Computed values

## Ba-La-Ag compound BaLa₃Ag₄ [P4/mmm], La(Ba)×, 32-atom supercell
WC results
near-Fermi-level density of states (DOS, window half-width ≈ 0.4 eV): 1.056 states/eV per atom

## C38-type AlMnGe
r2SCAN+rVV10 results
near-Fermi-level density of states (DOS, window half-width ≈ 0.4 eV): 0.345 states/eV per atom
spin polarization near EF: 32.08 %
maximum atom-resolved spin moment: 2.622 Bohr magnetons
expt.: ordered moment = 1.4 μB (powder, for Mn, neutron diffraction)

## Na2H4NiSe2O10 [P-1]
HSE results
computed widest DOS gap near the Fermi level EF: 5.364 eV
computed energy of the lowest unoccupied state relative to the highest occupied state: 5.364 eV
maximum atom-resolved spin moment: 1.772 Bohr magnetons

## Ac₂FeN₃ (actinium iron nitride) [Immm], Ru(Fe), 1 out of 6
r²SCAN results
computed widest DOS gap near the Fermi level EF: 0.204 eV
computed energy of the lowest unoccupied state relative to the highest occupied state: 0.204 eV

## (100)-oriented CuAl2-type In₂Ag surface, thickness t = 13.6 Å
GGA-PBEsol results
electron work function: 4.07 eV

## Zr-Ti-In compound ZrTi₂In₅ [I4/mmm], Zr(In)× (next to 6 In, 4 Ti and 2 Zr), 32-atom supercell
GGA-PBEsol results
near-Fermi-level density of states (DOS, window half-width ≈ 0.4 eV): 0.665 states/eV per atom

## Cs₂TcBr₆ (cesium technetium bromide) [Fm3̄m], (110) facet, thickness t = 3.7 Å
PET-OMat-S (machine-learned potential) results
E_surf: 0.07 J m⁻²

## Ti₂RuNiSb₂ (titanium ruthenium nickel antimonide) [I4̄2d]
SevenNet-l3i5 (machine-learned potential) results
lowest optical phonon frequency at Γ (imaginary shown as negative): 82.56 cm-1